Within r2SCAN+rVV10, Ba2OSe [Pmmn, #59] is found to have a formation energy of -2.59 eV per atom. Cu2ZnGeS4 [P-42m, #111] was studied in HSE06, where its computed least direct gap equals 1.38 eV. Measurements on Cu2ZnGeS4 (Pmn21) find a smallest direct gap of 2.38 eV (300 K, electrolyte electroreflectance). Within a learned potential, at 300 K with vibrations, on a structure that the potential relaxed and DFT didn't, KSrGeNbO6 [F-43m, #216] is found to have a volume at 300 K with vibrations by a learned potential of 11.72 Å³ per atom. Within r2SCAN, RuSb2Te4 [C2/m, #12] (no spin) is found to have a formation energy of -0.10 eV per atom. ZnMo2O7 [C2/c] was studied in r2SCAN, where its formation energy equals -2.00 eV per atom. Within HSE06, NaFeO3 [Cmcm, #63] is found to have a computed least direct gap of 0.47 eV. Within r2SCANh, LaTaON2 [Pna21] is found to have a net magnetic moment of 0.00 μB per atom. The (011) surface of LiGaI4 [P21/c] was studied in r2SCAN+rVV10, where its surface energy equals 0.12 J/m². Within r2SCAN, YSc3O6 [R3, #146] is found to have a net magnetic moment of 0.00 μB per atom. AgNbO3 [C2/c, #15] was studied in r2SCAN, where its computed band gap equals 2.58 eV. As measured, AgNbO3 (phase not stated) has a band gap of 2.8 eV (approximate). Within r2SCAN, Zr4V3CrAs4 [P4/mmm] is found to have a density of 7.13 g/cm³, an energy above competing phases of 28 meV/atom, a cohesive energy of 5.24 eV/atom and a states at Fermi level of 0.52 per eV per atom. Ca3TiO4 [P-1] was studied in r2SCAN+U, where its volume equals 12.9 Å³ per atom. Within r2SCAN+rVV10, Sn2GeO4 [Cc, #9] is found to have a net magnetic moment of 0.00 μB per atom. NaCrTe2 [P63mc, #186] was studied in r2SCAN, where its shear modulus equals 25 GPa and its Young's modulus equals 61 GPa. Within r2SCAN, ScTcO4 [I41md, #109] is found to have a largest atomic moment of 1.10 μB, a magnetisation of 0.34 T and a lead of parallel spins over the best other order of 9 meV per magnetic atom. Within r2SCAN, HB3O5 [P21, #4] is found to have a net magnetic moment of 0.00 μB per atom. InGaSe3 [R3m, #160] was studied in r2SCAN+rVV10, where its formation energy equals -0.67 eV per atom. Within r2SCAN, AuAl5Si4 [Pmm2, #25] is found to have a net magnetic moment of 0.00 μB per atom. MnCuZnP2 [Pm] was studied in r2SCAN+rVV10, where its density equals 5.92 g/cm³, its energy above competing phases equals 187 meV/atom, its cohesive energy equals 3.45 eV/atom and its states at Fermi level equals 0.28 per eV per atom. Within the RPA on formation and cohesion (on r2SCAN's orbitals), tetragonal CsN3 [I4/mcm, #140] is found to have a formation energy by the RPA of -0.03 eV per atom. As measured, it has a formation enthalpy of -4.7 kcal/mol (298 K). SnNbSe4 [P312, #149] was studied in r2SCAN+rVV10 (remark: the magnetic order is undecided), where its net magnetic moment equals 0.16 μB per atom. Within r2SCAN+rVV10, CoTiW2S6 [P63/mcm] is found to have a net magnetic moment of 0.00 μB per atom. LaPt [Cmcm] was studied in r2SCAN, where its density equals 10.96 g/cm³, its energy above competing phases equals -78 meV/atom, its cohesive energy equals 6.08 eV/atom and its states at Fermi level equals 0.74 per eV per atom. Within r2SCAN, Pt2Al3Si(100) surface [P4/nmm, #129] is found to have a surface energy of 1.41 J/m².